First-principles data

Task: estimate the DFT-PBE result for wurtzite AlN in #186 (+1% biaxial strain in (10-10), no Poisson relaxation).
Answer: m_e* 0.29 mₑ

Q: What does DFT-PBEsol give for open-framework Si (Si24) (under uniaxial strain of -2.4% in the [010] direction) (remark: doubtful: the gap is so narrow that the bands may be inverted)?
A: The hole eff. mass (directional harmonic avg.) is 0.288 mₑ.
In the lab, unstrained Si (Fd-3m) shows a hole mass of 0.49 m_e (300 K).

Task: estimate the DFT-PBE result for BiSbTe3 in #5.
Answer: formation energy from the elements -0.1 eV atom⁻¹

Task: estimate the MS2 result for InBAs2 in #156.
Answer: electronic DOS in a window of about ±0.2 eV centered on the Fermi energy 0.128 states/eV per atom

Task: estimate the PBE+D3 result for GeSi2N4 in #6 (under uniaxial strain of +1.5% in the [010] direction).
Answer: computed electronic band gap 3.6 eV

Task: estimate the GW (G₀W₀@PBEsol) result for In2GaAlO6 in #187.
Answer: computed smallest valence-to-conduction band gap at the same k-point 3.758 eV

Q: What does PET-OMAD-S (machine-learned potential) give for In3NPAs in Cm (+1.6% uniaxial strain along [001])?
A: The atomic volume is 22 Å³/atom.

Q: What does LDA+U give for a freestanding sheet of ZnSnBr6?
A: The electron affinity (EA) is 5.1 eV.

Task: estimate the WC result for Li2Ag in #191.
Answer: electronic DOS in a window of about ±0.2 eV centered on the Fermi energy 0.335 states/eV per atom, average band velocity magnitude at E_F 7.998 10⁵ m/s, direction-averaged ω_p 6.645 eV, free-carrier plasma energy in the ab plane 6.450 eV, c-axis unscreened plasma energy 7.018 eV and ρ_0λ averaged over transport directions 10.09 10⁻¹⁶ Ω m²

Task: estimate the PBEsol+U result for Sr2SnTiO6 in #123 (at 3 GPa).
Answer: atomic volume 13 Å³/atom

Task: estimate the DFT (LDA) result for Au4Ag5Sn3 in #156.
Answer: electronic DOS in a window of about ±0.4 eV centered on the Fermi energy 0.235 states/eV per atom

Q: What does DFT-PBE give for PtCu2Al2 in #160 (remark: doubtful)?
A: The c-axis unscreened plasma energy is 5.142 eV.

Q: What does PBE+D3(BJ) give for LuOI in P4/nmm (+2% biaxial strain in the (001) plane)?
A: The unit-cell edge length a is 3.932 Å, the c lattice constant is 8.944 Å, the ρ is 7.635 g/cm3, the mean nearest-neighbour distance is 2.601 Å, the d_min(I–first shell) is 3.349 Å and the longest I bond length in the first coordination shell is 4.176 Å.
When unstrained LuOI (P4/nmm) is measured, a = 3.85 Å.

Q: What does PET-OMat-S+D3(BJ) (machine-learned potential) give for ZrTi3N4Cl4 in #35?
A: The minimum optical phonon frequency ω_min at the Γ point (imaginary modes negative) is 91.20 1/cm.

Q: What does DFT (LDA) give for Ti2NiCu in #123?
A: The electronic DOS in a window of about ±0.2 eV centered on the Fermi energy is 1.405 states/eV per atom and the average band velocity magnitude at E_F is 2.338 10⁵ m/s.

Task: estimate the DFT-PBE result for ZrTi3O8 in #21 (under uniaxial strain of -2.4% in the [001] direction).
Answer: atomic volume 12 Å³/atom

Task: estimate the DFT-PBE result for cubic Ag2O in #224 (remark: without LO-TO splitting).
Answer: highest optical phonon frequency at Γ 514 1/cm
Experiment gives Ag2O (Pn-3m) a highest zone-centre phonon of 540 cm⁻¹ (powder, 300 K, far-infrared absorption).

Q: What does DFT-PBE give for NiRu3Al3 in Cm?
A: The electronic DOS in a window of about ±0.2 eV centered on the Fermi energy is 0.680 states/eV per atom.

Q: What does DFT-PBEsol give for WMo3 in P2/m (+3% uniaxial strain along [100])?
A: The unit-cell edge length a is 2.794 Å, the unit-cell parameter b is 4.395 Å, the c lattice constant is 5.154 Å, the ρ is 12.58 g/cm3, the mean nearest-neighbour distance is 2.699 Å and the d_min(Mo–first shell) is 2.698 Å.

Task: estimate the DFT-PBEsol result for ZrMoCN in #164 (biaxially strained by +1.5% in the (0001) plane).
Answer: unit-cell edge length a 3.069 Å, c lattice constant 11.32 Å, ρ 7.666 g/cm3, mean nearest-neighbour distance 2.231 Å, d_min(Zr–first shell) 2.314 Å and longest Zr bond length in the first coordination shell 2.356 Å

Q: What does LAK give for HfZrTi2O8 in C2/m (+1% biaxial strain in the (100) plane)?
A: The hole eff. mass (directional harmonic avg.) is 1.988 mₑ.

Q: What does r2SCAN+D3(BJ) give for In3Ga5Se6S2 in P3m1 (-1% biaxial strain in the (0001) plane)?
A: The m_e* is 0.16 mₑ.

Task: estimate the PBE+D3(BJ) result for Y2OSeTe in #160.
Answer: computed electronic band gap 0.4 eV

Q: What does DFT-PBE give for Zr2PtNiGe2 in #115?
A: The atomic volume is 18 Å³/atom.